- BeGeP₂ (space group No. 160): MACE-MPA-0 (machine-learned potential) formation energy -0.24 eV atom⁻¹
- awaruite (FeNi₃): PET-OMat-S (machine-learned potential) formation energy -0.09 eV atom⁻¹
- potassium bismuthate (space group No. 167): PBE+D3(BJ) (remark: doubtful: it includes the strain energy of another functional's geometry) formation energy -1.17 eV atom⁻¹
- C14 Laves phase MgZn₂: MACE-MPA-0 (machine-learned potential) formation energy -0.13 eV atom⁻¹; vs measured: formation enthalpy -32.7 kJ/mol (298 K, tin solution calorimetry)
- Al₄Te₂SeS (space group No. 6): PBE+D3(BJ) formation energy -0.51 eV atom⁻¹
- rock-salt lead(II) telluride: DFT (PBE) (remark: doubtful: it includes the strain energy of another functional's geometry) formation energy -0.40 eV atom⁻¹; vs measured: formation enthalpy -73.2 kJ/mol (B1, 298 K)
- pyrite-type ZnSe2 (space group Pa-3): DFT (PBE) formation energy -0.32 eV atom⁻¹
- Hf4C3N (space group Pm-3m): DFT (PBEsol) formation energy -1.28 eV atom⁻¹